## Cd2SnO4 (Pbam), (010) surface, 10.0 Å film
PBEsol results
ionization energy: 5.99 eV

## SnSi3 (Pmn21, #31), (100) surface plane, film thickness: 4.0 Å, termination: H
r2SCAN results
electron affinity: 2.96 eV

## β-Sn (I41/amd), (110) surface, 4.1 Å film
LDA results
remark: doubtful
density of states within about 0.2 eV of the Fermi level: 0.550 states/eV per atom

## NiFe, (001) film, about 9 Å thick ({110} on the underlying cubic axes), with Cu for the outermost Fe
PBE results
calculated band gap: 0.00 eV

## rock salt TiC, (001) surface plane, t_film = 12.9 Å
PBE results
work function: 4.52 eV
measured: work function = 3.8 eV ((001) face, experiment quoted from Oshima et al.)

## YSc2In3N6 (P3m1, #156), neutral nitrogen self-interstitial, 36-atom simulation cell, with respect to the elemental phases
PBE results
remark: doubtful: it includes the strain energy of another functional's geometry
defect formation energy: 2.97 eV

## Hf2ZrC3 (P-3m1, #164), (10-10) surface plane, t_film = 8.5 Å
r2SCAN+rVV10 results
remark: doubtful: it includes the strain energy of another functional's geometry
surface energy: 4.53 J/m2

## Ni2B (I4/mcm), (101) surface, 6.4 Å film
PBEsol results
mean distance to the nearest neighbour: 2.018 Å
distance between the film's outermost nuclei: 5.168 Å
shortest distance between two atoms: 1.973 Å

## AsN (Cmc21, #36), two-dimensional (2D) nanosheet, 2-layer
RPBE results
ionization energy: 4.81 eV

## Ge7C (P3m1, #156), neutral germanium-site vacancy (site 2 of 7), Ge-rich limit, 32-atom supercell
MACE-MPA-0 (machine-learned potential) results
defect formation energy: 1.17 eV

## Nb2C (P-3m1), B substituting for C, 1 in 9
MACE-MPA-0 (machine-learned potential) results
substitution energy: 0.41 eV

## Pd3P (Pnma, #62), (010) surface plane, t_film = 3.7 Å
r2SCAN results
remark: doubtful: it includes the strain energy of another functional's geometry
surface energy: 1.40 J/m2

## InGa2AlS6 (R3, #146), neutral indium-on-gallium antisite (site 1 of 2), supercell of 30 atoms
LDA results
mean outward shift of the defect site's first shell of neighbours: 0.099 Å
largest shift of a host atom: 0.126 Å

## NbMoSn2S5Se3 (Cm, #8)
LDA results
energy of formation: -0.64 eV/atom

## CoCu (P-6m2, #187), (11-20) surface plane, t_film = 7.4 Å
LDA results
work function: 4.59 eV

## TiTaAl4 (Amm2, #38), (010) surface plane, t_film = 3.9 Å
SevenNet-l3i5 (machine-learned potential) results
surface energy: 1.74 J/m2

## CuAl4 (Immm, #71), (001) surface plane, t_film = 21.1 Å
LDA results
density of states within about 0.2 eV of the Fermi level: 0.388 states/eV per atom

## β-CsCrCl3, (100) surface plane, t_film = 12.4 Å
r2SCAN results
remark: not the ground state
largest spin moment on one atom: 3.751 μB

## Ni3Sn4 (C2/m, #12), (001) surface plane, t_film = 5.0 Å
LDA results
work function: 4.61 eV

## TiSi (Cmmm, #65)
PBEsol results
density of states within about 0.2 eV of the Fermi level: 0.569 states/eV per atom
mean Fermi velocity: 4.143 10⁵ m/s

## BaFe2Al9 (P6/mmm, #191)
PBE results
remark: doubtful
density of states within about 0.4 eV of the Fermi level: 0.527 states/eV per atom

## CrTe (Fm-3m, #225), (001) surface plane, t_film = 14.3 Å
BLYP results
net moment: 2.00 μB/atom

## KLuF4 (R-3m), (11-20) surface, 5.9 Å film
PET-MAD-S 1.6 (machine-learned potential) results
surface energy: 0.46 J/m2

## Al2NP (R3m, #160), (11-20) surface plane, t_film = 10.3 Å
PET-OMat-S (machine-learned potential) results
surface energy: 0.35 J/m2